Task: estimate the optB88-vdW result for SnPbGe3SiN8 (space group No. 6).
Answer: ΔH_f 0.0 eV/atom

Task: estimate the DFT (PBE) result for rock-salt LiCl (space group Fm-3m).
Answer: ΔH_f -1.9 eV/atom
In the lab, it shows a formation enthalpy of -407.9 kJ/mol (298 K, thermochemical table).

Q: What does DFT-LDA give for In2Ga3AuSb6 (space group No. 156)?
A: The ΔH_f is 0.0 eV/atom.

Q: What does DFT-LDA give for Sn4S5Se3 (space group No. 8) (remark: doubtful: it includes the strain energy of another functional's geometry)?
A: The ΔH_f is -0.5 eV/atom.

Task: estimate the DFT (PBE) result for SrHfAs6 (space group No. 8).
Answer: ΔH_f -0.4 eV/atom

Task: estimate the PET-OMat-S (machine-learned potential) result for Co6PtNi (space group P-6m2).
Answer: ΔH_f 0.0 eV/atom

Q: What does AM05 give for InGa3P3As (space group No. 156)?
A: The ΔH_f is -0.3 eV/atom.

Task: estimate the DFT (PBE) result for Hf2ZrTiO8 (space group Pmm2) (remark: doubtful: it includes the strain energy of another functional's geometry).
Answer: ΔH_f -3.3 eV/atom

Task: estimate the DFT-LDA result for PdCuNiSn (space group No. 216) (remark: doubtful: it includes the strain energy of another functional's geometry).
Answer: ΔH_f -0.1 eV/atom

Q: What does MACE-MPA-0 (machine-learned potential) give for YAlBN3 (space group No. 156)?
A: The ΔH_f is -0.7 eV/atom.

Q: What does SCAN give for Fe3CoMn2 (space group No. 156) (remark: doubtful: it includes the strain energy of another functional's geometry)?
A: The ΔH_f is 0.4 eV/atom.

Task: estimate the MACE-MPA-0 (machine-learned potential) result for Ga2AlAs3 (space group No. 8).
Answer: ΔH_f -0.4 eV/atom